DFT results

* Aurivillius-phase PbBi$_2$Nb$_2$O$_9$ [Cmc2$_1$]: r2SCAN volume per atom 14 A^3/atom; vs experimental value: volume 13.76 Å³/atom (diffraction)
* Sc4PdPt2 [R-3m]: r2SCAN volume per atom 20 A^3/atom
* ordered ScTe$_{0.5}$S$_{0.5}$ [R3m]: r2SCAN volume per atom 21 A^3/atom
* phoenicochroite (Pb$_2$CrO$_5$): r2SCAN+rVV10 volume per atom 16 A^3/atom; vs experimental value: volume 15.86 Å³/atom (diffraction)